Q: What does GFN1-xTB (tight binding) give for GeSi₁₅ (space group No. 38) (biaxial ε_∥ = +1.5%, (010) plane)?
A: The calculated energy gap is 0.4 eV.

Q: What does GW (G0W0@PBE) give for SnGeSSe (space group No. 26) (biaxial ε_∥ = +2%, (001) plane)?
A: The calculated energy gap is 1.0 eV.

Q: What does PBEsol give for Ni₂GeSi (space group No. 25) (biaxial ε_∥ = +1%, (001) plane)?
A: The calculated energy gap is 0.0 eV.

Task: estimate the HSE06 result for Hf2ZrTiO8 (space group I-4).
Answer: calculated energy gap 5.2 eV

Q: What does PBEsol give for SiO2 (space group P6222)?
A: The calculated energy gap is 5.5 eV.
As measured, SiO2 (phase not stated) has a band gap of 9.0 eV (indirect).

Task: estimate the HSE06 result for Ti₃Lu₄O₁₂ (space group No. 148) (fixed La₄Ti₃O₁₂ cell).
Answer: calculated energy gap 3.7 eV

Task: estimate the LAK result for PdTiGe (space group No. 129).
Answer: calculated energy gap 0.0 eV

Q: What does LDA give for zirconium titanate (ZrTiO₄) (space group No. 8) (biaxial ε_∥ = +3%, (001) plane)?
A: The calculated energy gap is 2.1 eV.
When unstrained ZrTiO4 (alloy, Pbcn) is measured, the band gap is 3.65 eV (diffuse reflectance at room temperature).

Q: What does PBEsol give for TiCuPSb (space group No. 156) (at 2 GPa)?
A: The calculated energy gap is 0.0 eV.

Q: What does PBE+D3(BJ) give for Ga2TeSe (space group R3m) (+2.25% uniaxial strain along [1-100])?
A: The calculated energy gap is 0.2 eV.
In experiments on GaTe0.5Se0.5 (alloy, monoclinic, C2/m), the band gap is 1.8 eV (nanostructure, photoluminescence).

Q: What does HSE06 give for zinc telluride (ZnTe) (space group No. 63)?
A: The calculated energy gap is 0.0 eV.
Experiment gives ZnTe (phase not stated) a band gap of 2.26 eV (300 K, direct; zincblende and wurtzite not distinguished).

Task: estimate the PBE result for TaMo (space group Pm-3m) (on the lattice of WMo).
Answer: calculated energy gap 0.0 eV